Calculated properties

Q: What does LDA give for AgIn (space group Cmcm)?
A: The theoretical energy gap is 0.00 eV.

Q: What does TASK give for Zn2CdSTe2 (space group I-4m2) (-3% uniaxial strain parallel to [001])?
A: The theoretical energy gap is 2.20 eV.

Task: estimate the LDA (VWN) result for CuPd3Mn2 (space group P4/mmm).
Answer: theoretical energy gap 0.00 eV

Q: What does HISS give for SnMg2SiP4 (space group I-4)?
A: The theoretical energy gap is 2.61 eV.

Task: estimate the PBEsol result for CuGeNS (space group P63mc).
Answer: theoretical energy gap 0.00 eV

Q: What does CAM-B3LYP+SOC give for chalcopyrite lithium indium diselenide?
A: The theoretical energy gap is 4.94 eV.
As measured, LiInSe2 (orthorhombic, Pna21) has a band gap of 2.86 eV (direct).

Q: What does HSE06 give for D022 Pd3V (space group I4/mmm) (biaxially strained by -2% in the (001) plane)?
A: The theoretical energy gap is 0.00 eV.

Q: What does evGW0@r2SCAN give for Al4InCuO8 (space group F-43m)?
A: The theoretical energy gap is 1.90 eV.

Q: What does HSE06 give for In4ZnAs4Se (space group R3m)?
A: The theoretical energy gap is 0.51 eV.

Q: What does HSE06 give for Nb4Rh (space group I4/m)?
A: The theoretical energy gap is 0.00 eV.

Task: estimate the HSE06 result for Cu2MgSiS4 (space group Pmn21) (biaxially strained by +0.5% in the (001) plane).
Answer: theoretical energy gap 3.08 eV
In experiments on unstrained Cu2MgSiS4 (Pmn21), the band gap is 3.2 eV (powder, UV/Vis/NIR diffuse reflectance).

Q: What does HSE06@PBE give for CuAu-ordered Ga0.5Al0.5N (space group P-4m2) (under 4 GPa pressure)?
A: The theoretical energy gap is 4.36 eV.

Task: estimate the DD-RSH-CAM result for Ti2HfMg3N6 (space group C2/m).
Answer: theoretical energy gap 1.82 eV

Q: What does HSE06 give for AlCoRu (space group Cmcm) (biaxially strained by -1.6% in the (001) plane)?
A: The theoretical energy gap is 0.00 eV.

Q: What does TPSS give for CoMo (space group P4/mmm) (biaxially strained by -1% in the (001) plane)?
A: The theoretical energy gap is 0.00 eV.

Task: estimate the r²SCAN result for BaNiF6 (space group R-3).
Answer: theoretical energy gap 2.40 eV

Q: What does HSE03 give for NiPd2Ta (space group P4/mmm) (biaxially strained by -2.4% in the (001) plane)?
A: The theoretical energy gap is 0.00 eV.

Q: What does HSEsol give for SnBaS3 (space group C2/m)?
A: The theoretical energy gap is 1.50 eV.

Q: What does HSE06 give for Cu5Ag (space group P4/mmm) (uniaxial [110] strain of +1.5%, laterally clamped)?
A: The theoretical energy gap is 0.00 eV.

Q: What does LDA give for TlGaPBi (space group Cc)?
A: The theoretical energy gap is 0.00 eV.

Q: What does PBE0-1/3 give for Mg2SnPbS2Se2 (space group Cm) (-1% uniaxial strain along [001])?
A: The theoretical energy gap is 2.52 eV.

Task: estimate the HSE06 result for Hf4SrBa3O12 (space group Amm2) (biaxially strained by +1.2% in the (001) plane).
Answer: theoretical energy gap 5.26 eV

Task: estimate the HSE06 result for GaAlTa8Ge2 (space group P422) (+2.4% equibiaxial strain in (001), other strain components zero).
Answer: theoretical energy gap 0.00 eV

Task: estimate the LDA result for B3GaN4 (space group P3m1).
Answer: theoretical energy gap 2.97 eV